In the lab, unstrained ZnO (P63mc) shows a band gap of 3.4 eV. Calculations on wurtzite ZnO (space group P63mc) (+2% uniaxial strain along [1-100]) with PBE+U yield a theoretical band-gap energy of 1.49 eV.
In experiments on unstrained MgBr2 (P-3m1), the band gap is 8.2 eV. With GW (G₀W₀@PBEsol), we obtain for MgBr2 (magnesium dibromide) (space group R-3m, no. 166) (on the lattice of MgCl2) a theoretical band-gap energy of 6.72 eV.
Experimentally, SiC (F-43m) has a band gap of 2.3 eV (β, sphalerite, 298 K). Calculations on zinc-blende carborundum with HSEsol yield a theoretical band-gap energy of 2.19 eV.
Calculations on Al4Ga4P7As (space group P3m1, no. 156) with PBE+D3(BJ) yield a theoretical band-gap energy of 1.18 eV.
When Ir2Sc (Fd-3m) is measured, the band gap is 0 eV (a metal, no gap). Calculations on C15 Ir2Sc (space group Fd-3m, no. 227) with WC yield a theoretical band-gap energy of 0.00 eV.
Calculations on CoVSi (space group F-43m, no. 216) with GW (G₀W₀@PBE) yield a theoretical band-gap energy of 0.83 eV.
As measured, SiRu (P213) has a band gap of 0.31 eV (activated resistivity). With DFT-PBEsol, we obtain for SiRu (space group R-3m) a theoretical band-gap energy of 0.00 eV.
In experiments on unstrained CuI (F-43m), the band gap is 3.1 eV (approximate value). Calculations on CuI (copper monoiodide) (space group P3m1, no. 156) (+2% biaxial strain in the (0001) plane, other dimensions held) with PBE+D3 yield a theoretical band-gap energy of 1.72 eV.
Calculations on a 2D sheet of AlAs (aluminium arsenide) with HSE06@PBE yield a theoretical band-gap energy of 2.07 eV.
Calculations on Tl2Ba2CuO6 (space group Cmce) (-2.4% biaxial strain in the (001) plane, other dimensions held) with DFT-PBE yield a theoretical band-gap energy of 0.00 eV.
With HSE06@PBE, we obtain for Al3Ga2InAs6 (space group Pm, no. 6) a theoretical band-gap energy of 1.63 eV.
Experimentally, YTaO4 (C2/c) has an optical gap of 5.0 eV (single crystal, absorption edge from Tauc plots of polarized transmittance). Calculations on fergusonite yttrium orthotantalate (space group C2/c, no. 15) with PW91 yield a theoretical band-gap energy of 4.01 eV.
With GW (G₀W₀@PBE), we obtain for AlGaB2N4 (space group Cm, no. 8) (-3% biaxial strain in the (100) plane) a theoretical band-gap energy of 5.49 eV.
With HSE06@PBE, we obtain for PbHfSi2O8 (space group I-4m2, no. 119) a theoretical band-gap energy of 3.03 eV.
With HSE06@PBE, we obtain for GaIn2P3 (space group I-4m2, no. 119) (-1% biaxial strain in the (110) plane) a theoretical band-gap energy of 1.62 eV.
Calculations on Nb2CN (space group Imm2, no. 44) (-1.5% biaxial strain in the (010) plane) with DFT-PBE yield a theoretical band-gap energy of 0.00 eV.
With DFT-PBE, we obtain for PdBrCl (space group Cc) a theoretical band-gap energy of 0.62 eV.
In experiments on Al1.5Ga0.5O3 (alloy, R-3c), the band gap is 7.88 eV (film, XPS energy-loss onset). With PBE0@PBE, we obtain for ordered Al1.5Ga0.5O3 (space group R3, no. 146) a theoretical band-gap energy of 7.42 eV.
With DFT-HSE06, we obtain for Al2MgS2Se2 (space group R-3m, no. 166) (-2.4% biaxial strain in the (0001) plane) a theoretical band-gap energy of 3.21 eV.
With DFT (LDA), we obtain for SnZrSe4 (space group P2/m, no. 10) (on the lattice of ZrPtSe4) a theoretical band-gap energy of 0.00 eV.
Calculations on MnCdSSe (space group Cm, no. 8) (-0.5% biaxial strain in the (001) plane) with optB88-vdW yield a theoretical band-gap energy of 0.51 eV.
With AM05, we obtain for a 2D sheet of Bi2MnS4 a theoretical band-gap energy of 0.88 eV.
Calculations on Al2InP3 (space group Pmm2, no. 25) (+1% uniaxial strain along [010]) with DFT-PBE yield a theoretical band-gap energy of 1.52 eV.
Calculations on LuLaS3 (space group P3m1, no. 156) with GW (G₀W₀@PBE) (remark: doubtful) yield a theoretical band-gap energy of 3.11 eV.